Calculated properties

In<sub>9</sub>Ga<sub>3</sub>Se<sub>9</sub>TeS<sub>2</sub> in P31m by PBE+D3(BJ) → E<sub>form</sub> -0.48 eV per atom
LaY in P-6m2, (11-20) surface plane, 7.2 Å thick film by SevenNet-l3i5 (machine-learned potential) → surface formation energy 0.52 J m-2
NbSiC<sub>2</sub> in P3m1, neutral point defect V<sub>Si</sub> (site 2 of 2), 32-site supercell, all Δμ = 0 relative to the elemental phases by DFT-PBEsol → E<sub>form</sub> 6.07 eV
rock salt MgSe, (0 0 1) surface plane, 10.9 Å thick film by HSE06@PBE → ionization energy 5.92 eV
PdPt<sub>3</sub>Ge<sub>2</sub>Si<sub>2</sub> in Pm by MACE-MPA-0 (machine-learned potential) → B<sub>0</sub> 155 GPa
Hf<sub>2</sub>CSi in Pmn2<sub>1</sub>, (1 0 0) surface plane, 6.4 Å thick film by DFT-PBE → vacuum work function 4.12 eV
NaCl-type SnAs by DFT-PBE → average volume per atom 24.5 Å³ per atom
MgAl in R-3m by rev-vdW-DF2 → elastic modulus C<sub>33</sub> 94.31 GPa, elastic modulus C<sub>44</sub> 26.70 GPa, Poisson's ratio from the Hill-averaged bulk and shear moduli 0.284, aggregate compressional wave velocity V<sub>P</sub> 6.081 km s⁻¹, aggregate shear-wave velocity V<sub>S</sub> 3.338 km s⁻¹, θ<sub>D</sub> from the mean sound velocity 408.1 K
Sn<sub>2</sub>Pt<sub>2</sub>S<sub>4</sub>Te<sub>3</sub>Se, nanosheet by rev-vdW-DF2 (remark: doubtful) → electron affinity (EA) 4.80 eV
In<sub>3</sub>P<sub>2</sub>As in I4/mmm, (1 0 0) surface plane, 7.8 Å thick film by DFT-PBEsol (remark: doubtful) → density of states within about 0.2 eV of the Fermi energy 0.390 states/eV per atom
zinc blende SiGe, (1 1 0) surface plane, H-passivated thin film, t = 17.8 Å by DFT-PBE → electron affinity (EA) 3.58 eV
Al<sub>3</sub>In<sub>3</sub>S<sub>7</sub> in Pm by DFT-PBEsol → E<sub>form</sub> -0.73 eV per atom
BiSb<sub>3</sub>Se<sub>2</sub>Te<sub>4</sub> in Pm, nanosheet, 1 ML by r2SCAN+D3(BJ) (remark: doubtful: it includes the strain energy of another functional's geometry) → E<sub>form</sub> -0.14 eV per atom
NbW2CN2 in P-6m2 by DFT-r2SCAN → density of states within about 0.4 eV of the Fermi energy 0.252 states/eV per atom
BN, nanosheet by DFT-PBEsol → lattice parameter a 2.505 Å, mean NN distance 1.446 Å, distance between the outermost atomic planes 0.000 Å, average bond length from B to its 3 closest atoms 1.446 Å
Na<sub>2</sub>MnCl<sub>4</sub> in Pbam, (0 1 0) surface plane, 11.8 Å thick film by DFT-PBEsol → net magnetization 0.71 μB/atom
As<sub>2</sub>Te<sub>3</sub> in C2/m, neutral point defect V<sub>Te</sub> (site 1 of 3), 30-atom simulation cell by PBE+D3(BJ) → mean outward displacement of first-shell atoms from the defect site 0.052 Å, maximum atomic displacement in the host lattice 0.105 Å
TiNbN2 in P-6m2, (11-20) surface, 7.3 Å film by MACE-MPA-0 (machine-learned potential) → surface formation energy 2.37 J m-2
RuCu<sub>2</sub>Al<sub>6</sub> in P-3m1, point defect Pd<sub>Ru</sub>, 1 in every 4 substituted by LAK (remark: doubtful: it includes the strain energy of another functional's geometry) → substitution energy -0.79 eV
Ta3Ge4Si2 in C222, (001) surface, 20.0 Å film by DFT-PBE → density of states within about 0.2 eV of the Fermi energy 0.551 states/eV per atom
tetragonal LiInO<sub>2</sub>, point defect Ti<sub>In</sub>, 25% Ti-doped by DFT-PBEsol → lattice parameter a 4.261 Å, c 9.378 Å, average bond length at the dopant site (6 nearest neighbors) 2.032 Å, relative change in volume per atom -2.347 %
In<sub>3</sub>Ga<sub>2</sub>Te<sub>3</sub>Se<sub>2</sub> in C2/m, point defect Br<sub>Se</sub>, 25% Br-doped by DFT-PBE → density of states within about 0.4 eV of the Fermi energy 0.439 states/eV per atom
MnP-type NiSi, (0 0 1) surface plane, 5.5 Å thick film by DFT-PBE → vacuum work function 4.17 eV; vs experimental value: NiSi (Pnma): work function = 4.82 eV
ZnSiN<sub>2</sub> in R3m, (11-20) surface plane, 6.1 Å thick film by HSE06@PBE → ionization energy 6.64 eV
GeSi<sub>2</sub>N<sub>4</sub> in Imma by PET-OMAD-S (machine-learned potential) → E<sub>form</sub> -0.78 eV per atom
YSc2InN4 in I-4m2, (100) surface, 11.6 Å film by PET-MAD-S 1.6+D3(BJ) (machine-learned potential) → surface formation energy 1.43 J m-2
InGa2AlP3Sb in Pm by MACE-MPA-0+D3(BJ) (machine-learned potential) → aggregate compressional wave velocity V<sub>P</sub> 5.011 km s⁻¹, aggregate shear-wave velocity V<sub>S</sub> 2.568 km s⁻¹, θ<sub>D</sub> from the mean sound velocity 299.6 K
Ta<sub>3</sub>NbC<sub>4</sub> in C2/m, (0 1 0) surface plane, 7.9 Å thick film by DFT-r2SCAN → density of states within about 0.2 eV of the Fermi energy 0.441 states/eV per atom
CoNiB<sub>2</sub> in Amm2, (1 1 0) surface plane, 6.2 Å thick film by DFT-PBE → density of states within about 0.2 eV of the Fermi energy 0.481 states/eV per atom
SnSi<sub>2</sub>Ge<sub>3</sub> in Imm2, (0 1 0) surface plane, H-passivated thin film, t = 6.1 Å by DFT-r2SCAN → slab thickness between the outermost non-H nuclei 4.221 Å, shortest distance between non-H atoms 2.377 Å
monoclinic Ga<sub>2</sub>O<sub>3</sub>, (1 0 0) surface plane, 11.9 Å thick film by DFT-PBEsol → electron affinity (EA) 4.82 eV; vs experimental value: electron affinity = 4 eV (single crystal, (100) face, photoemission spectroscopy)
YSc in P-6m2, (11-20) surface plane, 6.9 Å thick film by DFT-PBE → vacuum work function 2.18 eV